DFT results

[PBE] CrZrGe [Pnma]: mass density = 7.14 g/cc, energy relative to the most stable decomposition products = 53 meV per atom, cohesive energy (E_coh) = 5.17 eV per atom, density of states at the Fermi level = 0.67 per eV per atom
[PBE] LiAsO3 [R3c], ISPIN = 1: cell volume per atom = 8.9 A^3/atom; vs experiment: LiAsO3 (R-3): volume = 9.48 Å³/atom (diffraction)
[PBE] Co7Hf4Ge6 [Im-3m]: formation energy = -0.57 eV per atom
[HSE06] WCa2SrO6 [P21]: theoretical E_g^dir = 4.84 eV, theoretical E_g (with SOC) = 4.62 eV
[r2SCAN+rVV10] CoNaS2 [Pna21]: cell volume per atom = 19.9 A^3/atom
[r2SCAN+U+rVV10] NiCuBr3Cl [Pc]: net magnetic moment μ = 0.00 μB per atom
[r²SCAN] Mn3PtN [P4/mmm]: formation energy = -0.55 eV per atom
[r²SCAN] NbCrSc2N4 [P63/mmc]: formation energy = -1.71 eV per atom
[r²SCAN] MgAlTa2N5 [Cm]: cell volume per atom = 10.9 A^3/atom
[r²SCAN] Ba2KIO6 [P21/c]: mass density = 5.46 g/cc, energy relative to the most stable decomposition products = -38 meV per atom, cohesive energy (E_coh) = 4.26 eV per atom
[r2SCAN+U] Ti2MnO4 [I41/a]: site magnetic moment (max.) = 4.06 μ_B, magnetisation μ_0M = 0.43 T, min(E_non-FM) − E_FM = -19.7 meV per magnetic atom
[r²SCAN] Cs3NiO3 [C2/m] (remark: the magnetic order is undecided): net magnetic moment μ = 0.00 μB per atom
[r²SCAN] La3NbSb5 [P63/mcm]: cell volume per atom = 28.1 A^3/atom
[r2SCAN fit to orders] CuMnP [P4222], transition: Néel: Weiss temperature θ from a fit to spin-configuration energies = -1636 K
[r2SCAN with spin-orbit coupling] BiB3O6 [C2]: VB-edge spin splitting Δ_v from r2SCAN = 46 meV, Rashba spin-orbit coupling strength at the top of the valence band in r2SCAN = 0.36 eV Å, uniaxial share of the spin texture around the valence band maximum, calculated with r2SCAN = 100 %, r²SCAN-calculated overall uniaxial share of spin polarisation at the valence band edge = 100 %, r2SCAN spin splitting at the conduction band minimum = 99 meV
[r²SCAN] B2 AgMg: formation energy = -0.21 eV per atom; vs experiment: formation enthalpy = -37 kJ/mol, or -0.19 eV/atom
[PBE] LiTiS2 [Fd-3m]: cell volume per atom = 15.9 A^3/atom; vs experiment: LiTiS2 (P-3m1): volume = 16.03 Å³/atom (diffraction)
[PBE] TiO2 [P63/mmc]: theoretical E_g = 3.30 eV; vs experiment: TiO2 (TiO2(B)): band gap = 3.0 eV (n-type)
[r²SCAN] CuRh5Sc2B2 [P4/mmm]: mass density = 8.48 g/cc, energy relative to the most stable decomposition products = 10 meV per atom, cohesive energy (E_coh) = 5.87 eV per atom, density of states at the Fermi level = 0.07 per eV per atom
[r²SCAN] Ni3O4 [Cmmm]: site magnetic moment (max.) = 1.58 μ_B, magnetisation μ_0M = 0.00 T
[r²SCAN] BeLi5AsS2 [P3m1]: net magnetic moment μ = 0.00 μB per atom
[HSE06] NbCu4S4Cl [C2]: theoretical E_g^dir = 2.44 eV
[r²SCAN] Ru5CoZr2B2 [P4/mbm]: site magnetic moment (max.) = 2.25 μ_B, magnetisation μ_0M = 0.27 T, magnitude of the spin polarisation P at the Fermi energy = 14 %, min(E_non-FM) − E_FM = 9 meV per magnetic atom
[r2SCAN+rVV10] AgCsBrCl2 [I4/mmm]: net magnetic moment μ = 0.00 μB per atom
[r2SCAN+rVV10] WRuNaO6 [P21/m]: cell volume per atom = 11.7 A^3/atom
[r²SCAN] Ir6Mn6Tc [Pmmm]: cell volume per atom = 13.8 A^3/atom
[r2SCAN+U+rVV10] TiBr3 [Cmcm] (remark: the magnetic order is undecided): site magnetic moment (max.) = 0.90 μ_B, magnetisation μ_0M = 0.10 T, min(E_non-FM) − E_FM = 0.0 meV per magnetic atom
[r2SCAN+U] Co7Cs7O16 [P-4]: site magnetic moment (max.) = 2.80 μ_B, magnetisation μ_0M = 0.16 T, min(E_non-FM) − E_FM = -338 meV per magnetic atom
[r²SCAN] CuTmGe [P63mc] (remark: 4f moments left out): net magnetic moment μ = 0.00 μB per atom
[r²SCAN] NaGaH3 [P21/c]: theoretical E_g^dir = 3.85 eV
[r²SCAN] Ba2MgF6 [P-3m1]: mass density = 5.34 g/cc, energy relative to the most stable decomposition products = 7 meV per atom, cohesive energy (E_coh) = 5.30 eV per atom
[HSE06] MoLi2N2 [R3m]: theoretical E_g^dir = 2.58 eV